r²SCAN run on B4 Ir3 Mg1 in Cmcm finished: energy of formation = -0.3 eV per atom
an estimate of Ce³⁺'s light (PBEsol ΔSCF and a learned potential's force constants) run on Ca1 O6 Sr3 Zr1 in R-3c finished: estimated Stokes shift of Ce³⁺ = 0.30 eV, estimated width of each of Ce³⁺'s two emission bands at 300 K = 222 meV
r²SCAN run on La6TeO12 in R-3, (21-31) surface finished: ionization potential = 5.4 eV
r²SCAN run on Ge3 La3 Nd2(10-12) surface in P63/mcm finished: work function = 3.0 eV
r2SCAN+U run on Bi1 Mg16 O19 Sc1 in P21/m finished: volume = 10 Å³ per atom
r²SCAN run on Br1 P1 S2 Zn4(103) surface in I-4 finished: surface energy = 0.6 J/m²
HSE06 run on Nb2 O11 S2 in R32 finished: computed least direct gap = 3.76 eV, computed band gap with spin-orbit coupling = 3.74 eV
r²SCAN run on Al19 Ir8 Li9 in P-31m finished: energy of formation = -0.7 eV per atom
r2SCAN+rVV10 run on Cd1 Hg8 Pb1 Rb4 S16 Tl2 in P1 finished: shear modulus = 9 GPa, Young's modulus = 22 GPa
r2SCAN+U+rVV10 run on Co16 Mo1 O37 Te7 in P1 finished: volume = 12 Å³ per atom
r2SCAN+rVV10 run on B1 calcia(100) surface finished: ionization potential = 4.3 eV
r2SCANh run on Bi1 O3 Sb1 in P21/c finished: computed least direct gap = 3.70 eV, computed band gap with spin-orbit coupling = 3.27 eV, density = 7.46 g/cm³, energy above competing phases = 58 meV/atom
HSE06 run on As3 Mg2 P1 Sn2 in C2 finished: computed band gap = 1.5 eV
r²SCAN run on B16 Mo1 Zr7 in P6/mmm finished: bulk modulus = 250 GPa
BEEF-vdW run on Gd1 O6 Sc1 W1 in P321 (remark: the magnetic order is undecided) finished: largest atomic moment = 6.82 μB, magnetisation = 0.23 T, lead of parallel spins over the best other order = 0.0 meV per magnetic atom
r2SCAN+rVV10 run on alpha-GeTe in R3m finished: density = 6.11 g/cm³, energy above competing phases = 24 meV/atom, cohesive energy = 3.31 eV/atom [expt.: density = 6.14 g/cm³, cohesive energy = 589 kJ/mol (heats of formation)]
r2SCAN+rVV10 run on As2Te3 in P21/c finished: energy of formation = 0.0 eV per atom [expt.: As2Te3 (C2/m): formation enthalpy = -38 kJ/mol]
r²SCAN run on titania (TiO2) in C2/m finished: energy of formation = -3.3 eV per atom [expt.: TiO2 (rutile, P42/mnm): formation enthalpy = -944 kJ/mol, or -3.261 eV/atom (298 K)]
r²SCAN run on F48 Mg8 Pb1 Si7(01-12) surface in R-3 (remark: may be polar) finished: surface energy = 0.7 J/m²
r2SCAN+rVV10 run on Ag2 Hg1 S3 Se1 Sn1(001) surface in Cm (remark: may be polar) finished: surface energy = 1.0 J/m²
HSE06 run on Hf1 O9 Rb2 Si3 in P63/m finished: computed band gap = 6.7 eV
HSE06 run on Cs1 N3 Zr2 in I4/mmm finished: computed least direct gap = 1.90 eV
r2SCAN+rVV10 run on Al2 Ba1 S10 Si3 in P4/mcc finished: energy of formation = -1.2 eV per atom
PBEsol run on B1 Ir3 Y1 in Cm finished: energy of formation = -0.6 eV per atom
r2SCAN+rVV10 run on LiB38N38 in P-3 (remark: the magnetic order is undecided) finished: largest atomic moment = 0.08 μB, magnetisation = 0.02 T
r²SCAN run on C1 Pd32 in Pm-3m, non-spin-polarized finished: density = 11.68 g/cm³, cohesive energy = 4.18 eV/atom, states at Fermi level = 1.828 per eV per atom
r²SCAN run on C1 Mo1 W1(11-2) surface in P21/c finished: work function = 4.1 eV
r²SCAN run on aluminium arsenate (AlAsO4) in P21/c finished: electronic permittivity by r2SCAN = 2.97
r²SCAN run on Ba2 Ga1 Lu1 Se5 in Cmc21 finished: net moment = 0.0 μB per atom
r²SCAN run on Lu1 Pd1 Sc1 in I41/amd finished: bulk modulus = 89 GPa
r²SCAN run on Cd1 Mg5 S6 in C2/m finished: shear modulus = 53 GPa, Young's modulus = 130 GPa
r2SCAN+rVV10 run on BaCHF2 in P-1 (remark: no self-trapped carrier was found) finished: hole self-trapping energy = 0.00 eV